Calculated properties

Sr2YRuO6 (P21/c) | DFT-HSE06 | computed minimum direct energy gap 2.56 eV
ordered Sr$_{0.75}$Ca$_{0.25}$ClF (P4mm) | derived from HSE06, and from the study of self-trapping (r2SCAN, with the carrier's self-interaction removed), with any spin-orbit correction | computed band gap (including any spin-orbit correction) minus the self-trapped hole level depth 4.04 eV
ZrCd (P4/nmm) | DFT-r2SCAN | mass per unit volume 7.75 g/cm³ | E$_{hull}$ (compound itself excluded from the hull) 15 meV per atom | cohesion energy 3.51 eV atom⁻¹ | D(E$_F$) 0.70 per eV per atom
ZrGeTe$_4$ (Cmc2$_1$) | vdW-DF3-opt2 | volume per atom 29.3 Å^3/atom; vs measured: volume = 29.04 Å³/atom (150 K, diffraction)